Simulation summary

[r2SCAN meta-GGA] CdMgPt2Al (space group I-4m2, No. 119) (remark: without LO-TO splitting): highest zone-center phonon frequency = 397 cm⁻¹
[TASK] ordered MgIn1.5Ga0.5O4 (space group R-3m, No. 166): hole mass (harmonic mean over directions) = 1.417 m_e
[mBEEF] TiPd (space group P4/mmm, No. 123): formation energy = -0.59 eV per atom
[HSE06+BSE] MgInAlSe4 (space group I-4, No. 82): refractive index at 589 nm with excitons = 2.721
[DFT-LDA] Sn4AsI2Br3 (space group C2/m, No. 12): volume = 32.3 Å³ per atom
[DFT-LDA] Sr2CaS3 (space group P-3m1, No. 164): computed band gap = 2.10 eV
[HSE06 hybrid DFT] Au6Cu (space group P4/mmm, No. 123): volume = 18.3 Å³ per atom
[HISS] ordered In0.4Ga0.4Al0.2As (space group I-4m2, No. 119): volume = 24.5 Å³ per atom
[PET-OMat-S (machine-learned potential)] Co4Ti3Al (space group Im-3m, No. 229): shear modulus (Hill average) = 83.28 GPa, Young's modulus (Hill average) = 213.3 GPa, elastic constant C11 = 279.2 GPa, elastic constant C12 = 103.6 GPa, elastic constant C44 = 80.40 GPa, Poisson's ratio (Hill average) = 0.281
[r2SCAN meta-GGA] BaAgAuGa2 (space group Imm2, No. 44): volume = 23.2 Å³ per atom
[r2SCAN meta-GGA] SrZn2SiAs (space group I4mm): volume = 20.3 Å³ per atom
[DFT (PBEsol)] NbIn2 (space group P4/mmm, No. 123): formation energy = -0.02 eV per atom
[HSE06 hybrid DFT] NaLi2Se9 (space group Imm2, No. 44): computed band gap = 0.00 eV
[HSEsol] Ta3W2Ru (space group P4/mmm): computed band gap = 0.00 eV
[PET-OMat-S (machine-learned potential)] HgHBr (space group P1): volume = 30.1 Å³ per atom
[HISS] Cu2ZnSiSe2Te2 (space group Fmm2, No. 42), +2% uniaxial strain along [001]: computed band gap = 1.37 eV
[r2SCAN meta-GGA] Cs2BiF6 (space group P-3m1, No. 164): formation energy = -2.64 eV per atom
[PET-OMat-S+D3(BJ) (machine-learned potential)] InAl6Sb7 (space group R3m, No. 160): volume = 29.9 Å³ per atom
[DFT-LDA] Y2AlSi2 (space group Immm): volume = 19.3 Å³ per atom [observed: volume = 20.17 Å³/atom (diffraction)]
[PET-OMAD-S (machine-learned potential)] beta-NaFeO2-type magnesium silicon nitride, +0.8% biaxial strain in the (001) plane: energy relative to the unstrained cell = 1.622 meV/atom, mean in-plane stress, positive in tension = 2.994 GPa
[PET-OMAD-S (machine-learned potential)] Ag3AsSe4 (space group P-43m, No. 215), -2.4% biaxial strain in the (111) plane, other dimensions held (remark: without LO-TO splitting): highest zone-center phonon frequency = 245 cm⁻¹
[r2SCAN meta-GGA] Ca3AlAsO3 (space group P63/mmc, No. 194): mean electron effective mass = 0.21 electron masses
[r2SCAN meta-GGA] Ba3Lu2S6 (space group I4/mmm, No. 139): volume = 29.4 Å³ per atom
[HSE12s] SrMgTaPt2 (space group I-4m2) (remark: without LO-TO splitting): highest zone-center phonon frequency = 304 cm⁻¹